First-principles data

HSE06@PBE predicts that Ca2NH (P-3m1) has a theoretical band gap of 2.80 eV. DFT (PBEsol) predicts that rock-salt mercury telluride (relaxed from P3121) (remark: doubtful: the cell's symmetry or starting geometry may have kept it from a lower structure) has a DOS within ~0.4 eV of EF of 0.512 states/eV per atom. DFT (PBE) gives TaVO₅ (Pm, #6) (at 15 gigapascals) a lattice constant a of 3.681 Å, a lattice parameter b of 3.524 Å, a c-axis length of 6.012 Å, a D_calc of 6.642 g/cm^3, an average distance from each atom to its closest neighbor of 1.817 Å and a minimum first-shell coordination distance d_min of V of 1.684 Å. TPSS predicts that fcc copper has a DOS within ~0.2 eV of EF of 0.294 states/eV per atom, a Fermi velocity averaged over the Fermi surface of 11.09 10⁵ m/s, a ħω_p (directional average) of 9.131 eV and a direction-averaged ρλ of 6.583 10⁻¹⁶ Ω m². When it is measured, the plasma energy is 9.04 eV (unscreened Drude value). DFT-LDA gives Au₂PbSnS₅ (P3m1, #156) a volume of 20.0 Å³ per atom. DFT (PBEsol) predicts that Ba₂SbVO₆ (Fm3̄m, #225) has a DOS within ~0.2 eV of EF of 0.562 states/eV per atom, a DOS spin polarization near EF of 99.20 % and a max. atomic spin moment ms of 1.782 μ_B. HSE06@PBE gives aluminum phosphate (I4̄, #82) (biaxially strained by -0.75% in the (001) plane) a theoretical band gap of 7.71 eV. Measurements on unstrained AlPO4 (phase not stated) find an optical gap of 8.1 eV. DFT (PBEsol) predicts that Ta₅NbC₃N₃ (Imm2, #44) has a lattice constant a of 5.849 Å, a lattice parameter b of 9.058 Å, a c-axis length of 5.255 Å, a D_calc of 12.83 g/cm^3 and an average distance from each atom to its closest neighbor of 2.100 Å. PET-MAD-S 1.6 (machine-learned potential) predicts that wurtzite aluminum nitride (P6₃mc, #186) has a bulk modulus B of 193 GPa. Experimentally, AlN (P63mc) has a bulk modulus of 208 GPa (wurtzite). PW91 predicts that Ba₂SnTiO₆ (P4/mmm, #123) (with the lattice vectors of Pb₂SnTiO₆) has a theoretical minimum vertical band gap of 2.168 eV. DFT (PBE) predicts that Zn3SSeTe (P3m1) has a D_calc of 4.947 g/cm^3, an average distance from each atom to its closest neighbor of 2.456 Å, a lattice constant a of 4.098 Å, a c-axis length of 10.04 Å and a Zn-site bond length averaged over the 4 nearest neighbours of 2.513 Å. HSE06@PBE gives a 2D sheet of Sn₃CdO₄ a theoretical band gap of 2.38 eV. DFT (PBEsol) gives calcium sulfate (F4̄3m, #216) (at 3 gigapascals) a theoretical minimum vertical band gap of 5.293 eV. DFT-LDA gives TbCdAs (P6̄m2, #187) (with the lattice vectors of TbInAs) a DOS within ~0.2 eV of EF of 2.662 states/eV per atom, a Fermi velocity averaged over the Fermi surface of 0.913 10⁵ m/s, a DOS spin polarization near EF of -77.11 % and a max. atomic spin moment ms of 6.387 μ_B. GFN1-xTB (tight binding) gives PdNi3Si4 (Pm) (remark: doubtful: it relaxed to a cell whose proportions differ from the given one's by over 8%; without LO-TO splitting) a highest-frequency Γ mode without LO–TO splitting of 320 1/cm. BLYP gives rutile germanium dioxide (P4₂/mnm, #136) a volume of 10.1 Å³ per atom. As measured, it has a volume of 9.20 Å³/atom (diffraction). HSE06@PBE gives PbGe₃Te₄ (Cm, #8) a theoretical band gap of 0.90 eV. DFT (r2SCAN) gives manganese disulfide (Pnnm, #58) a max. atomic spin moment ms of 1.456 μ_B. In experiments on MnS2 (pyrite, Pa-3), the ordered moment is 5 μB (for Mn). DFT (PBEsol) predicts that ScCu₂InO₄ (P3̄m1, #164) (remark: doubtful) has a total (electronic + ionic) dielectric constant of 11.3. GFN1-xTB (tight binding) gives NbMoSe3S (P3m1) (remark: without LO-TO splitting) a highest-frequency Γ mode without LO–TO splitting of 320 1/cm. DFT (PBE) gives Zr₂CAl MAX phase (with the lattice vectors of Zr₂CSn) a DOS within ~0.2 eV of EF of 0.330 states/eV per atom. DFT-LDA predicts that nickeline (nickel arsenide) (P6₃/mmc, #194) (at 15 gigapascals) has a theoretical band gap of 0.00 eV. As measured, NiAs (niccolite, P63/mmc) at ambient pressure has a band gap of 0 eV (metallic, no gap). DFT (PBEsol) predicts that ScInAl₂O₆ (R3, #146) (biaxially strained by -3% in the (0001) plane) has an energy relative to the unstrained structure of 28.52 meV per atom and a mean biaxial stress (tension positive) of -15.44 GPa. rSCAN predicts that CdHgAsCl (R3m, #160) (at 1 gigapascals) has a theoretical band gap of 0.00 eV.